{"compound": "MgTe (magnesium telluride)", "space_group": "F-43m, no. 216", "system": "biaxially strained by -0.8% in the (001) plane", "method": "DFT (PBEsol)", "volume per atom [A^3/atom]": 33.2, "experimental value": "unstrained MgTe (P63mc): volume = 33.00 Å³/atom (diffraction)"}
{"compound": "Ba1 Bi2 Ca1 I2 O4", "space_group": "Amm2, no. 38", "method": "r2SCAN meta-GGA", "remark": "doubtful: two programs disagree under PBEsol", "reciprocal of the direction-averaged inverse hole effective mass [m0]": 0.946}
{"compound": "Nb2 Ru1", "space_group": "P-3m1, no. 164", "method": "r²SCAN+rVV10", "volume per atom [A^3/atom]": 16.2}
{"compound": "B1 Ga1 N1 Sb1", "space_group": "Pmc2_1, no. 26", "method": "DFT (PBEsol)", "density of states within about 0.2 eV of the Fermi energy [states/eV per atom]": 0.235}
{"compound": "C2GeSi7", "space_group": "R3m", "method": "SOGGA", "remark": "doubtful: it includes the strain energy of another functional's geometry", "formation energy from the elements [eV/atom]": 0.30}
{"compound": "Al1 Cu1 In4 S8", "space_group": "P-42m, no. 111", "method": "DFT (PBEsol)", "Hill-averaged shear modulus GH [GPa]": 19.44, "Young's modulus (Voigt–Reuss–Hill average) [GPa]": 49.34, "elastic stiffness coefficient c11 [GPa]": 51.92, "elastic stiffness coefficient c12 [GPa]": 28.71, "elastic stiffness coefficient c13 [GPa]": 27.75}
{"compound": "ordered MoAs0.4P0.6", "space_group": "P-6m2, no. 187", "system": "fixed Ta5As2P3 cell", "method": "DFT-LDA", "theoretical band gap [eV]": 0.00}
{"compound": "Ge3 Pb1 Si3 Sn1", "space_group": "Pm, no. 6", "system": "biaxially strained by +1.6% in the (001) plane", "method": "GAM", "lowest zone-centre optic mode frequency (negative when imaginary) [cm⁻¹]": 49.60}
{"compound": "Cd1 In2 O6 Zn2", "space_group": "R3m, no. 160", "system": "biaxially strained by +3% in the (11-20) plane", "method": "HSE06 hybrid DFT", "remark": "without LO-TO splitting", "highest optical phonon frequency at Γ [cm⁻¹]": 689}
{"compound": "HfNb2CN2", "space_group": "I4mm", "method": "DFT (PBEsol)", "elastic stiffness coefficient c33 [GPa]": 542.8, "elastic stiffness coefficient c44 [GPa]": 121.8, "direction-averaged ωp [eV]": 7.309, "in-plane Drude plasma frequency [eV]": 8.832, "c-axis unscreened plasma energy [eV]": 2.061, "ρ0λ averaged over transport directions [10⁻¹⁶ Ω m²]": 8.034}
{"compound": "In3 Nb1 V2", "space_group": "C2/m, no. 12", "method": "rev-vdW-DF2", "density of states within about 0.2 eV of the Fermi energy [states/eV per atom]": 0.869}
{"compound": "Co1 Nb10 Rh1", "space_group": "C2/m, no. 12", "system": "biaxially strained by +3% in the (100) plane", "method": "v2-sregTM", "density of states within about 0.4 eV of the Fermi energy [states/eV per atom]": 0.982}